First-principles data

wadsleyite (dimagnesium silicate) (space group Imma) by DFT-r2SCAN => formation energy -3.1 eV per atom [measured: formation enthalpy = -2147 kJ/mol, or -3.179 eV/atom (powder, 298 K, drop-solution calorimetry)]
TiRhCuSn (space group F-43m) by LAK (remark: doubtful: the gap is so narrow that the bands may be crossed or inverted) => calculated smallest direct gap 1.142 eV
LaSb₂O₄Cl (space group P4/mmm) by HSE12 => calculated smallest direct gap 2.811 eV
Si₂H₂Cl₄ (space group P2₁/c) by DFT (LDA) => volume 20 Å³ per atom
Nb3Ta2Mo2 (space group R-3m) by DFT-PBEsol => volume 17 Å³ per atom
Ba2Ag4InSn3 (space group P-4m2) by DFT-HSE06 => lowest optical phonon at the zone centre (negative if imaginary) 27.63 cm⁻¹
CrMoP₂ (space group P6̄m2), P6̄m2 ordering, 6% unlike pairs by DFT-PBEsol => volume 13 Å³ per atom
Hf₂ReS₃Se₃ (space group Cm), (001) biaxial strain, ε = +1% by r2SCAN+D3(BJ) => density of states within about 0.2 eV of the Fermi level 0.165 states/eV per atom, energy relative to the unstrained cell 1.351 meV/atom, mean in-plane stress, positive in tension 0.986 GPa
Ba₂La₂O₅ (space group P2₁/c) by SCAN => onset of strong absorption (10 per μm) 4.840 eV, reflectance at 589 nm 13.10 %, refractive index at 589 nm 2.135, extinction coefficient at 589 nm 0.000, refractive index at 193 nm 2.471, extinction coefficient at 193 nm 1.202
CoPtMn₂ (space group I4̄m2) by PET-OMat-S (machine-learned potential) (remark: without LO-TO splitting) => highest zone-center phonon frequency 251 cm⁻¹
UFeSe₃ (space group Cmcm) by DFT-HSE06 => largest spin moment on one atom 2.032 μB
UPdSb₂ (space group P4/nmm) by PBEsol+SOC (remark: not the ground state) => net magnetic moment 0.3 μB per atom
digallium tetrabromide (GaBr₂) (space group C2/m) by GW (G0W0 from r2SCAN) => calculated smallest direct gap 4.593 eV, median energy of the optical transitions 9.155 eV
Ba2GaNbO6 (space group Fm-3m) by DFT-PBEsol => bulk modulus 167 GPa
Cs₂SnH₅F (space group I4mm), with the lattice vectors of Rb₂SnH₅F by DFT-PBEsol => median energy of the optical transitions 7.590 eV
AgPdSn (space group F4̄3m), with the lattice vectors of AgAuSn by DFT-r2SCAN => elastic constant C44 7.40 GPa, Poisson's ratio (Hill average) 0.447, longitudinal speed of sound in a polycrystal 2.945 km/s, transverse speed of sound in a polycrystal 0.916 km/s, elastic Debye temperature 110.2 K
Zr₆CAs (space group R3̄) by DFT-r2SCAN => density of states within about 0.2 eV of the Fermi level 0.514 states/eV per atom, shear modulus (Hill average) 37.39 GPa, Young's modulus (Hill average) 100.7 GPa, elastic constant C11 169.8 GPa, elastic constant C12 77.60 GPa, elastic constant C13 73.90 GPa
Al₂Nb₂C₃ (space group C2/m) by DFT-r2SCAN => density 5.607 g/cm³, mean distance to the nearest neighbour 2.114 Å, lattice constant a 9.930 Å, lattice constant b 3.119 Å, lattice constant c 5.320 Å, β of the conventional cell 97.55 °
FeRh4In5 (space group P4/mmm) by MACE-MPA-0 (machine-learned potential) => volume 17 Å³ per atom
Ba₂CdSn₂O₇ (space group I4/mmm), at 10 GPa by DFT-r2SCAN => calculated smallest direct gap 2.990 eV
MgAu₂SiSe₄ (space group I4̄2m) by DFT-PBEsol => density 6.453 g/cm³, mean distance to the nearest neighbour 2.417 Å, lattice constant a 5.845 Å, lattice constant c 11.48 Å, mean distance from the Au site to its 4 nearest neighbours 2.576 Å
Cs₂NaSmCl₆ (space group Fm3̄m), at 8 GPa by DFT-r2SCAN => density of states within about 0.2 eV of the Fermi level 0.803 states/eV per atom, spin polarisation near the Fermi level 100 %, largest spin moment on one atom 4.954 μB
tungsten digermanide (WGe₂) (space group I4/mmm), (110) biaxial strain, ε = +1.2% by MACE-MPA-0 (machine-learned potential) => volume 16 Å³ per atom
Mn₇S₂Te₅ (space group R3m) by MACE-MPA-0 (machine-learned potential) => shear modulus (Hill average) 14.39 GPa, Young's modulus (Hill average) 38.03 GPa, elastic constant C11 55.52 GPa, elastic constant C12 24.80 GPa, elastic constant C13 22.76 GPa, elastic constant C33 68.19 GPa